{"formula": "low-pressure Mg3BN3", "case": "substitutional chromium impurity at the boron site (Cr_{B}), substitution level 1/8", "xc": "HSE06", "computed max. energy gap near E_F [eV]": 1.163, "computed HOMO-LUMO gap [eV]": 1.163, "net spin magnetic moment per cell [μ_B]": 3, "largest on-site spin moment [μ_B]": 2.946}
{"formula": "cubic K2SiH6", "case": "substitutional fluorine impurity at the hydrogen site (F_{H}), substitution level 1/24", "xc": "LDA", "computed max. energy gap near E_F [eV]": 1.807, "computed HOMO-LUMO gap [eV]": 1.807}
{"formula": "PbBAsO5", "sg": "P31, No. 144", "xc": "r2SCAN", "cell parameter a [Å]": 7.163, "lattice constant c [Å]": 6.942, "expt.": "a = 7.122, c = 6.935 Å (single crystal, single-crystal X-ray diffraction)"}
{"formula": "ordered Ba0.5Sr0.5O (11-20) surface", "sg": "P-6m2, No. 187", "case": "d_slab = 9.1 Å", "xc": "rigid-ion Morse (force field)", "E_surf [J/m^2]": 0.97}
{"formula": "Ta4MoSSe9", "sg": "Cm", "xc": "optB86b-vdW", "mean density of states in a window of roughly ±0.4 eV centred on E_F [states/eV per atom]": 0.552}
{"formula": "Cu4BaP2 (1 1 0) surface", "sg": "C2/m, No. 12", "case": "d_slab = 7.6 Å", "xc": "MS0", "mean density of states in a window of roughly ±0.2 eV centred on E_F [states/eV per atom]": 0.273}
{"formula": "AlAg5La6 (1 0 0) surface", "sg": "Cmmm, No. 65", "case": "d_slab = 7.9 Å", "xc": "HSE06", "remark": "doubtful: it includes the strain energy of another functional's geometry", "E_surf [J/m^2]": 0.81}
{"formula": "SnCuAg2Se4", "sg": "I-4, No. 82", "xc": "MACE-MPA-0 (machine-learned potential)", "stiffness matrix element C44 [GPa]": 16.31, "Hill-averaged Poisson ratio": 0.386, "longitudinal wave speed c_L in a polycrystal [km/s]": 3.273, "transverse acoustic velocity v_T in polycrystalline form [km/s]": 1.409, "Debye temperature from elastic constants [K]": 159.2}